Computed values

When Ba2Cu2STeSe (Cm) (+2% biaxial strain in the (001) plane) is calculated with M06-2X, the theoretical band gap Eg is 4.0 eV. When Ge5C (P21) is calculated with DFT-HSE06, the theoretical band gap Eg is 0.0 eV. When P2Te5 (Fdd2) is calculated with PBE0-1/3, the theoretical band gap Eg is 2.1 eV. We ran CAM-B3LYP on wurtzite HgS and found that its theoretical band gap Eg is 2.9 eV. Experiment gives HgS (hexagonal, P3121) a band gap of 2.0 eV (300 K). When LuAgSeTe (R-3m) is calculated with DFT-HSE06, the theoretical band gap Eg is 2.0 eV. When ZrPd2O6 (P-31m) (under uniaxial strain of -0.5% in the [1-100] direction) is calculated with DFT (LDA), the theoretical band gap Eg is 1.2 eV. We ran DFT-r2SCAN on Cu2MgSiTe4 (I-4) and found that its theoretical band gap Eg is 0.8 eV. When Mo2S3Se (Imm2) is calculated with mBEEF, the theoretical band gap Eg is 0.0 eV. In experiments on Mo2S3Se (alloy, P63/mmc), the optical gap is 1.79 eV (1 layer, photoluminescence). When Hg8S3SeTe4 (P3m1) (at the lattice parameters of Cd8S3SeTe4) is calculated with BLYP, the theoretical band gap Eg is 0.0 eV. When Mg3Zn2O5 (C2/m) (+1.5% (010) biaxial strain, out-of-plane dimension fixed) is calculated with DSH, the theoretical band gap Eg is 5.7 eV. We ran SCAN on SSe2 (P41212) and found that its theoretical band gap Eg is 0.8 eV. When SnPbC3Si3 (Pm) is calculated with DFT-HSE06, the theoretical band gap Eg is 0.0 eV.